First-principles data

* AlBN₂ (Pmm2, no. 25): rev-vdW-DF2 theoretical bandgap 2.98 eV
* SnPbO₂ (Cmc2₁, no. 36): r²SCAN theoretical bandgap 1.76 eV
* CdZnSSe (P3m1, no. 156), -3% (0001) biaxial strain, out-of-plane dimension fixed: GGA-PBE theoretical bandgap 0.65 eV; vs experiment: Cd0.5Zn0.5S0.5Se0.5 (wurtzite, P63mc): band gap = 2.45 eV (film, 300 K, optical transmission)
* Hf₃Mo₂N₅ (R-3m, no. 166): GGA-PBE theoretical bandgap 0.00 eV
* Sc₂InN₃ (I4/mmm, no. 139), +1.5% uniaxial strain parallel to [110]: GGA-PBEsol theoretical bandgap 0.47 eV
* MgZn₂O₃ (P-3m1, no. 164), +4.5% (0001) biaxial strain, out-of-plane dimension fixed: HSE06@PBE theoretical bandgap 3.19 eV; vs experiment: MgZn2O3 (alloy, P63mc): band gap = 3.99 eV (film, optical transmission)
* WSTe, sheet, +1% biaxial strain in its plane: PBE0@PBE theoretical bandgap 2.16 eV
* CsNaSe (P4/nmm, no. 129): GW (G0W0@PBE) theoretical bandgap 3.22 eV
* Pb2SSe (P4/mmm), +3% uniaxial strain along [001]: HSE06@PBE theoretical bandgap 0.51 eV; vs experiment: unstrained PbS0.5Se0.5 (alloy, Fm-3m): band gap = 0.33 eV (300 K)
* LiZnPTe₄ (I-4, no. 82): HSE06 theoretical bandgap 1.07 eV
* 1T-PtS₂, with the lattice vectors of PtSe₂: LDA (remark: doubtful: the gap is so narrow that the bands may be crossed or inverted) theoretical bandgap 0.13 eV; vs experiment: unstrained PtS2 (P-3m1): band gap = 0.7 eV (powder, quoted from Hulliger)
* Li₂TaNbO₆ (R3, no. 146), -0.75% equibiaxial strain in (0001): AM05 theoretical bandgap 4.08 eV
* HfZrS₄, atomically thin sheet, +1% in-plane uniaxial strain perpendicular to the shortest lattice vector: PBE0@PBE theoretical bandgap 2.87 eV
* LaTaP₂Cl₂ (R-3m, no. 166), at p = 4 GPa: GGA-PBEsol theoretical bandgap 0.00 eV
* CeRhIn₅ (P4/mmm, no. 123): PW91 theoretical bandgap 0.00 eV; vs experiment: band gap = 0 eV (a metal, no gap)
* LaAl₄ (I4/mmm, no. 139), with the lattice vectors of SrAl₄: LDA theoretical bandgap 0.00 eV
* PbTiO₃ (R3m, no. 160), with the lattice vectors of BaTiO₃: GGA-PBE theoretical bandgap 2.62 eV
* TaP (I4₁md, no. 109), -2.4% uniaxial strain parallel to [100]: LDA theoretical bandgap 0.00 eV; vs experiment: unstrained TaP (I41md): band gap = 0 eV (metallic, no gap)
* Sr₂GeSi₂O₈ (P4bm, no. 100): r²SCAN theoretical bandgap 3.92 eV
* A-type Y2O3 (P-3m1): PBE0 theoretical bandgap 6.55 eV; vs experiment: Y2O3 (cubic, Ia-3): band gap = 5.6 eV
* diamond-cubic Ge (Fd-3m): r²SCAN theoretical bandgap 0.37 eV
* Zn₂Ge (Fd-3m, no. 227), with the lattice vectors of Au₂Ge: r²SCAN theoretical bandgap 0.00 eV
* HfTi₃Si₄ (Pmc2₁, no. 26): GGA-PBE theoretical bandgap 0.00 eV
* GeSiO₄ (P-6m2, no. 187): HSE06@PBE theoretical bandgap 6.23 eV